DFT results

Calculations on Ba$_{2}$F$_{6}$Mg in #139 with DFT-HSE06 yield a lattice constant a of 4.042 Å, a lattice constant c of 16.54 Å, a density of 5.076 g/cm³ and a mean distance to the nearest neighbour of 2.245 Å. Calculations on SrLi2SiTe4 in No. 23 with SOGGA yield a formation energy of -0.80 eV/atom. Calculations on ZnIrBr6 in R-3 with DFT-r2SCAN yield a density of states within about 0.4 eV of the Fermi level of 0.566 states/eV per atom. With DFT-HSE06, we obtain for InN in #216 a theoretical band gap of 0.54 eV. Measurements on it find a band gap of 0.61 eV (zincblende, direct). With DFT-HSE06, we obtain for TeZn an electron effective mass of 0.11 m_e. Experimentally, it has an electron mass of 0.13 m_e. With SCAN0, we obtain for BaMgF4 in Cmcm (+2% uniaxial strain along [010]) a theoretical smallest direct gap of 10.35 eV. In experiments on unstrained BaMgF4 (Cmc21), the optical gap is 9.5 eV (absorption onset from transmission and excitation spectra). Calculations on Hg$_{3}$S$_{2}$Se in #115 (P-4m2 order with 22% unlike pairs) with DFT-r2SCAN yield a formation energy of -0.21 eV/atom. Calculations on chalcopyrite AgInSe$_{2}$ (+0.8% uniaxial strain along [001]) with rSCAN yield an energy relative to the unstrained cell of 0.154 meV/atom and a uniaxial stress, positive in tension of 0.197 GPa. Calculations on Fe2Co2Al3Si in P4/mmm (P4/mmm order with 17% unlike pairs) with PET-OMat-S (machine-learned potential) yield an energy relative to the P4/mmm order with 8% unlike pairs of 31.03 meV/atom. With DFT-PBEsol, we obtain for Cu$_{2}$La$_{3}$Sn$_{4}$ in #12 (-2% biaxial strain in the (100) plane) a theoretical band gap of 0.00 eV. With DFT (LDA), we obtain for Pt$_{2}$Ta$_{5}$V in #115 (no spin) (remark: doubtful: it includes the strain energy of another functional's geometry) an energy relative to the ferromagnetic start of -1.82 meV per V atom. With mTASK, we obtain for 2H-Se$_{2}$W (+3.38% shear strain between [1-100] and [11-20]) an onset of strong absorption (10 per μm) of 1.830 eV, a reflectance at 589 nm of 32.99 %, a refractive index at 589 nm of 3.632, an extinction coefficient at 589 nm of 0.474, a refractive index at 193 nm of 2.437 and an extinction coefficient at 193 nm of 2.290. In experiments on unstrained Se2W (P63/mmc), the refractive index is 4.5. Calculations on Cd3Y2O6 in R3m with DFT-r2SCAN yield a theoretical band gap of 1.41 eV. Calculations on HfO$_{6}$SrTe in #149 with DFT-HSE06 yield a formation energy of -2.50 eV/atom. With DFT-PBEsol, we obtain for GeMo in #62 a formation energy of -0.11 eV/atom. Calculations on Bi$_{2}$CeNi$_{2}$Y in #115 with DFT-PBEsol yield a volume of 22.4 Å³/atom. With DFT-PBEsol, we obtain for NbSn2PtTe7Se in Pm (-0.75% uniaxial strain along [001]) a lattice constant a of 5.770 Å, a lattice constant b of 8.027 Å, a lattice constant c of 7.226 Å, a density of 7.431 g/cm³, a mean distance to the nearest neighbour of 2.697 Å and a shortest distance from Sn to its first shell of neighbours of 2.760 Å. Calculations on NiSi2 in Fm-3m with SevenNet-l3i5 (machine-learned potential) yield a volume of 13.4 Å³/atom. As measured, it has a volume of 13.17 Å³/atom (diffraction). Calculations on VRhPd6 in P4/mmm with DFT-r2SCAN yield a volume of 14.6 Å³/atom. Calculations on FeNi$_{4}$Zn$_{3}$ in #123 (-1% biaxial strain in the (001) plane) with PBEsol+DMFT yield a largest lasting moment of a d shell in the paramagnet of 2.238 μB and a largest instantaneous moment of a d shell of 2.581 μB. Calculations on Ag$_{3}$Nb in #129 with PET-OMat-S (machine-learned potential) yield a volume of 17.9 Å³/atom. Calculations on AgGaHg$_{2}$Te$_{4}$ in #121 (-2.25% biaxial strain in the (001) plane) with PET-OMat-S (machine-learned potential) yield a volume of 33.7 Å³/atom. With DFT-PBEsol, we obtain for Sr2Rh2Ni in Immm a volume of 21.0 Å³/atom. Calculations on GeNi$_{5}$Si in #123 (+2% biaxial strain in the (110) plane) with DFT-r2SCAN yield a theoretical band gap of 0.00 eV. With AM05, we obtain for Ni$_{7}$Si in #225 (remark: doubtful: it includes the strain energy of another functional's geometry) a formation energy of -0.25 eV/atom. Calculations on InLaZn in #186 with DFT-HSE06 yield a density of states within about 0.2 eV of the Fermi level of 0.112 states/eV per atom. Calculations on AuGeRh$_{2}$ in #225 with rSCAN yield a theoretical band gap of 0.00 eV. Calculations on PSi in #164 with BEEF-vdW yield a volume of 22.0 Å³/atom. Measurements on PSi (Cmc21) find a volume of 20.64 Å³/atom (293 K, diffraction). Calculations on GaIn$_{6}$P$_{7}$ in #146 with GAM yield a hole mass (harmonic mean over directions) of 0.191 m_e. With TPSS, we obtain for AsBaSb in #11 (remark: doubtful: it includes the strain energy of another functional's geometry) a formation energy of -0.87 eV/atom. With PBEsol+DMFT, we obtain for CoRh$_{2}$Se$_{4}$ in #12 (+5.4% shear strain between [001] and [010]) a theoretical band gap of 0.00 eV. With DFT-PBEsol, we obtain for Cu$_{3}$In$_{4}$Sn in #99 a formation energy of 0.08 eV/atom.